Simulation summary

r2SCAN+rVV10 run on ordoñezite (zinc antimonate) finished: enthalpy of formation = -1.67 eV per atom
G0W0 from HSE06 run on trigonal Ba3Bi2O9Te (P-3c1), based on the r2SCAN crystal structure finished: theoretical minimum direct band gap = 4.03 eV
HSEsol run on α-terbium metal (remark: 4f moments left out) finished: magnetic moment per atom = 0.63 μB/atom [measured: saturation moment per atom = 9.34 μB (low-temperature saturation magnetization)]
optB86b-vdW run on monoclinic K2CuGa3Se6 (potassium copper gallium selenide) (C2/c) finished: cell length a = 11.061 angstrom, b = 11.080 angstrom, unit-cell parameter c = 20.799 angstrom, unit-cell angle β = 97.70 deg
rVV10 run on monoclinic EuGeK2Se5 (P21/c) finished: spin magnetic moment of Eu = 6.70 Bohr magnetons
optB86b-vdW run on wurtzite CdSe (P63mc) finished: enthalpy of formation = -0.56 eV per atom [measured: formation enthalpy = -142.6 kJ/mol (α, 298.15 K, Knudsen/torsion effusion)]
PBE0 run on cubic CoSe2 (Pa-3) finished: enthalpy of formation = -0.40 eV per atom [measured: formation enthalpy = -105.5 kJ/mol, or -0.3645 eV/atom (298.15 K, selected mean of calorimetric and electrochemical cell values)]
r2SCANh run on cotunnite (lead dichloride) finished: theoretical minimum direct band gap = 5.06 eV [measured: band gap = 4.86 eV (orthorhombic, 5 K, from n=1 and n=2 excitons, assumed hydrogenic, exciton series)]
r2SCANh run on rock-salt CaO (Fm-3m), on the r2SCAN structure finished: theoretical minimum direct band gap = 5.48 eV [measured: smallest direct gap = 6.88 eV (NaCl structure, 2 K, at X)]
r2SCAN+D3 run on rhombohedral dicalcium nitride (R-3m) finished: cell length a = 3.571 angstrom, unit-cell parameter c = 19.082 angstrom [measured: a = 3.627, c = 18.972 Å (298 K, diffraction)]
DFT-PBE run on pyrochlore ytterbium titanate finished: enthalpy of formation = -3.03 eV per atom
optB88-vdW run on monoclinic sodium trititanate (P21/m) (remark: without LO-TO splitting) finished: highest optical phonon frequency at Γ = 883 cm^-1
LC-ωPBE run on orthorhombic InNaO6Te2 (Pbca), based on the r2SCAN crystal structure finished: theoretical energy gap = 9.53 eV
MS2 run on Cd12Ge17B8O58 (P-4) finished: atomic volume = 11.1 Å^3/atom [measured: volume = 11.02 Å³/atom (293 K, diffraction)]
r2SCAN+rVV10 run on BaCu2GeS4 (P3121) finished: atomic volume = 21.3 Å^3/atom [measured: BaCu2GeS4 (P31): volume = 21.65 Å³/atom (diffraction)]
DFT-PBE run on In2Te3 (Imm2) finished: enthalpy of formation = -0.31 eV per atom [measured: In2Te3 (β, F-43m): formation enthalpy = -199 kJ/mol]
HSEsol run on blue vitriol (CuSO4·5H2O) finished: atomic volume = 8.4 Å^3/atom [measured: volume = 8.54 Å³/atom (100 K, diffraction)]
revTPSS run on orthorhombic silver(I) chromate finished: cell length a = 10.043 angstrom, b = 7.001 angstrom, unit-cell parameter c = 5.430 angstrom [measured: a = 10.063, b = 7.029, c = 5.54 Å (on the paper's own axes)]
DD-r2SCANH with spin-orbit coupling run on Ba5Ta4O15 (P-3m1), on the r2SCAN structure finished: theoretical minimum direct band gap = 5.32 eV
BLYP run on cubic zinc(II) sulfide (remark: of the electrons alone, at long wavelengths) finished: refr. index = 2.45, birefringence δ = 0.000 [measured: refractive index = 2.37 (sphalerite, at 589 nm, mineral); ZnS (wurtzite, P63mc): size of the birefringence = 0.02]
DFT-r2SCAN run on B3 aluminum antimonide finished: cell length a = 6.175 angstrom [measured: a = 6.13 Å (single crystal, 300 K)]
MS2 run on monoclinic gold trichloride (P21/c) finished: atomic volume = 29.6 Å^3/atom [measured: volume = 26.81 Å³/atom (diffraction)]
vdW-DF2 run on Cs2ZnGe3Se8 (P212121) finished: theoretical energy gap = 0.89 eV [measured: band gap = 2.31 eV (orthorhombic)]
B3LYP run on orthorhombic Cs2Ge3MgSe8 (P212121) (remark: it relaxed far from the starting structure) finished: cell length a = 7.936 angstrom, b = 14.551 angstrom, unit-cell parameter c = 18.377 angstrom [measured: a = 7.663, b = 12.724, c = 17.772 Å (293 K, diffraction, on the paper's own axes)]
HSE06+D3 run on perovskite O3TiY (Pnma) finished: polycrystalline shear modulus G = 82.6 GPa, polycrystalline Young's modulus E = 218 GPa, effective isotropic Poisson ratio = 0.321, second-order elastic constant C11 = 331 GPa, second-order elastic constant C12 = 169 GPa, second-order elastic constant C13 = 177 GPa
r2SCAN+D3 run on Nb2SnC MAX phase (P63/mmc) finished: atomic volume = 15.7 Å^3/atom
HSE06 with spin-orbit coupling run on Na2Ti6O13 (C2/m), on the r2SCAN structure finished: theoretical energy gap = 4.65 eV [measured: band gap = 3.5 eV (powder)]
DFT-PBEsol run on orthorhombic Ba2BiInS5 (barium bismuth indium sulfide) (Cmc21) finished: atomic volume = 26.5 Å^3/atom [measured: volume = 27.36 Å³/atom (293 K, diffraction)]
SCAN run on monoclinic zinc diarsenide (P21/c) finished: theoretical energy gap = 0.46 eV [measured: band gap = 1.05 eV (monoclinic, exciton optical spectroscopy)]
revPBE+D3 run on orthorhombic LaAl intermetallic (Cmcm) finished: enthalpy of formation = -0.39 eV per atom
PBE0 run on orthorhombic Ba3Gd2P4S16 (Pbcn), based on the r2SCAN crystal structure finished: theoretical minimum direct band gap = 4.16 eV
LAK run on CoSb2O6 (P42/mnm) finished: atomic volume = 11.6 Å^3/atom [measured: volume = 11.14 Å³/atom (diffraction)]